Calculated properties

NiTiCl$_{6}$ (P-31m, #162)
functional: r2SCAN+rVV10
net magnetic moment μ: 0.25 μ_B/atom

LiVPtZn (F-43m)
functional: DFT-LDA
E$_{f}$: -0.39 eV per atom

Pb (I4/mmm, #139)
functional: HSEsol
N(E) within ~0.4 eV of E$_{F}$: 0.446 states/eV per atom

SnAl$_{5}$Ru$_{6}$ (Cmmm, #65)
functional: GGA-PBEsol
calculated band gap: 0.00 eV

Xe (Im-3m), at 4 GPa
functional: HSE06+BSE
binding energy of the lowest Q = 0 exciton: 0.603 eV
E$_{opt}$ (first bright exciton): 7.017 eV
RI at 589 nm (incl. excitons): 1.880
measured: Xe (solid, Fm-3m) at ambient pressure: exciton binding energy = 1 eV (Frenkel exciton, gap minus lowest exciton energy), refractive index = 1.485 (at 589 nm, 80 K)

BiMnLi (P4/nmm, #129)
functional: GGA-PBEsol
unit cell dimension a: 4.467 Å
lattice constant c: 6.746 Å
crystallographic density D$_{x}$: 6.682 g/cc
mean NN distance: 2.786 Å

ZnPd$_{4}$Sr$_{2}$Si$_{3}$ (P-4m2, #115)
functional: SevenNet-0 (machine-learned potential)
elastic constant C$_{44}$: 24.81 GPa
polycrystalline Poisson's ratio ν (Hill average): 0.396
longitudinal sound velocity v$_{l}$ (polycrystalline): 4.308 km/s
S-wave velocity of the polycrystalline material: 1.791 km/s
θ$_{D}$ from the mean sound velocity: 225.8 K

Fe2PtPd3Ni2 (Pmmm)
functional: MS-B86bl
N(E) within ~0.2 eV of E$_{F}$: 0.709 states/eV per atom
DOS spin polarization near E$_{F}$: -55.19 %
largest atomic spin magnetic moment: 3.341 Bohr magnetons

Ru$_{2}$CaBSi$_{2}$ (P4/mmm, #123)
functional: r²SCAN
N(E) within ~0.2 eV of E$_{F}$: 0.302 states/eV per atom

Pb$_{5}$Pt$_{2}$ (R-3m, #166)
functional: MACE-MPA-0 (machine-learned potential)
E$_{f}$: -0.12 eV per atom

enargite-type Cu$_{3}$PSe$_{4}$, biaxially strained by -2% in the (001) plane
functional: PET-OMat-S (machine-learned potential)
total energy per atom referenced to zero strain: 6.767 meV/atom
direction-averaged in-plane stress σ$_{ip}$ (positive for tension): -2.565 GPa

AlNiMoTa (F-43m, #216)
functional: EAM (force field)
remark: without LO-TO splitting
maximum zone-center phonon frequency (no LO-TO splitting): 237 1/cm

C$_{8}$H$_{6}$O$_{4}$ (P-1, #2), external pressure of 4 GPa
functional: PET-OMAD-S+D3(BJ) (machine-learned potential)
remark: without LO-TO splitting
maximum zone-center phonon frequency (no LO-TO splitting): 3176 1/cm

ordered Mg$_{0.5}$Hg$_{0.5}$Te (Aem2, #39)
functional: r²SCAN
hole eff. mass (directional harmonic avg.): 0.259 mₑ
energy difference ΔE with respect to the I-42d ordered configuration: -1.269 meV/atom

A15 Ti3Ir (Pm-3n)
functional: MACE-MPA-0 (machine-learned potential)
V/N: 15.4 Å³ per atom
measured: volume = 15.64 Å³/atom (diffraction)

C$_{2}$H$_{9}$N$_{4}$O$_{4}$As (Cc, #9), external pressure of 1 GPa
functional: HSE06+D3(BJ)
calculated band gap: 6.42 eV

PdCo$_{5}$Fe (R3m, #160), -2.4% uniaxial deformation along [11-20]
functional: GGA-PBEsol
net magnetic moment μ: 1.58 μ_B/atom

AlLiPdSc (I-4m2, #119)
functional: r²SCAN
crystallographic density D$_{x}$: 4.814 g/cc
mean NN distance: 2.748 Å
unit cell dimension a: 4.488 Å
lattice constant c: 6.348 Å
mean bond length between the Pd site and its 8 nearest neighbours: 2.748 Å

SnCoFeCuGe (Pmma, #51), 90° spiral magnetic order
functional: DFT-LDA
net magnetic moment μ: 0.00 μ_B/atom

Au$_{3}$AgPd$_{20}$ (I4/mmm, #139), +0.8% uniaxial deformation along [110]
functional: EAM (force field)
V/N: 15.1 Å³ per atom

La$_{4}$AsSe$_{3}$ (R-3m, #166), at the lattice parameters of La$_{4}$AsTe$_{3}$
functional: r²SCAN
mean NN distance: 3.172 Å
mean bond length between the Se site and its 6 nearest neighbours: 3.232 Å

InAuGeS$_{4}$ (I-4, #82)
functional: MACE-MPA-0+D3(BJ) (machine-learned potential)
E$_{f}$: -0.38 eV per atom

D03 AlFe$_{3}$
functional: r²SCAN
net magnetic moment μ: 1.86 μ_B/atom
measured: saturation moment per atom = 1.3 μB

Cd$_{2}$Pb$_{4}$Te$_{5}$Se (C2/m, #12)
functional: r²SCAN
V/N: 31.8 Å³ per atom

BaAs2O6 (C2/c)
functional: N12
calculated minimum vertical band gap: 3.151 eV

Ba$_{3}$OS$_{2}$ (P-3m1, #164), P3m1 ordered phase, 17% dissimilar pairs
functional: LDA (VWN)
calculated band gap: 1.90 eV

NiSr$_{3}$O$_{4}$ (Pm-3m, #221)
functional: PBEsol+SOC
remark: not the ground state
largest atomic spin magnetic moment: 1.472 Bohr magnetons
highest atom-resolved orbital moment m$_{L}$ in absolute value: 0.284 Bohr magnetons

SiCoGe (Pnma), +1% uniaxial strain along [010]
functional: PET-OMat-S (machine-learned potential)
total energy per atom referenced to zero strain: 0.605 meV/atom
uniaxial stress (tension positive): 1.297 GPa

Zn$_{5}$MgTe$_{6}$ (P3m1, #156)
functional: MACE-MPA-0 (machine-learned potential)
bulk elastic modulus: 44 GPa

Ag8Ge (I4/mmm)
functional: GGA-PBEsol
remark: without LO-TO splitting
maximum zone-center phonon frequency (no LO-TO splitting): 152 1/cm

B2 ZnY (Pm-3m, #221)
functional: r²SCAN
V/N: 22.7 Å³ per atom
measured: volume = 22.56 Å³/atom (diffraction)

ordered PtSe$_{0.125}$S$_{0.875}$ (P1, #1)
functional: GGA-PBEsol
V/N: 17.1 Å³ per atom